DFT results

Task: estimate the DFT-r2SCAN result for Au2Mg2Ba (I4/mmm) (-0.75% uniaxial strain along [001]).
Answer: average transverse strain 0.257 %

Q: What does DFT-r2SCAN give for Sr2Rh2GeSi (P4mm)?
A: The DOS within ~0.2 eV of E_F is 0.482 states/eV per atom.

Task: estimate the DFT-PBEsol result for AlNi4Ti5 (P4/mmm).
Answer: DOS within ~0.2 eV of E_F 1.208 states/eV per atom

Task: estimate the DFT-PBEsol result for Mn3NP (Cmcm).
Answer: bulk modulus B_0 254 GPa

Q: What does MACE-MPA-0 (machine-learned potential) give for Al5Cr6Mn (Cmmm)?
A: The formation energy is 0.01 eV atom⁻¹.

Q: What does RPA@r2SCAN give for CrPbLi2O4 (I-42m)?
A: The formation energy is -1.86 eV atom⁻¹.

Q: What does DFT-HSE06 give for Pb3O4 (Pbam) (+1% biaxial strain in the (001) plane)?
A: The average volume per atom is 17.7 Å³/atom.
Measurements on unstrained Pb3O4 (P42/mbc) find a volume of 18.20 Å³/atom (293 K, diffraction).

Task: estimate the rVV10 result for C6H14Fe2N4O4Te2 (P-1).
Answer: average volume per atom 11.7 Å³/atom

Q: What does SevenNet-0 (machine-learned potential) give for ScInN2 (P-3m1) (P-3m1 order with 25% unlike pairs)?
A: The formation energy is -0.84 eV atom⁻¹.

Task: estimate the GW (G0W0@PBE) result for Cd4PbSe5 (I-4).
Answer: theoretical minimum direct band gap 2.536 eV

Task: estimate the DFT-r2SCAN result for Pb2MoO5 (I4mm).
Answer: average volume per atom 18.6 Å³/atom
Experiment gives Pb2MoO5 (C2/m) a volume of 17.19 Å³/atom (293 K, diffraction).

Q: What does DFT-HSE06 give for CuCo3Se4S4 (C2/m) (+4.5% shear strain between [010] and [100])?
A: The DOS within ~0.4 eV of E_F is 0.226 states/eV per atom, the strain energy per atom is 3.420 meV/atom and the τ_shear is 1.435 GPa.

Q: What does DFT-PBEsol give for MnHfSe4 (C2/m)?
A: The net spin moment is 0.51 μ_B/atom.

Task: estimate the rVV10 result for C4H12Br2CuN20 (P4nc).
Answer: harmonic mean of the directional hole effective masses 1.107 m_e

Q: What does rev-vdW-DF2 give for SnIrSe4 (P2/m)?
A: The lowest q = 0 optical phonon frequency ν_opt (minus sign if imaginary) is 80.27 1/cm.

Task: estimate the DFT-r2SCAN result for In2La2ZnMg (C2/m).
Answer: a 6.402 Å, b-axis lattice constant 16.23 Å, lattice parameter c 4.412 Å, density 5.971 g cm⁻³ and average nearest-neighbor distance ⟨d_NN⟩ 3.050 Å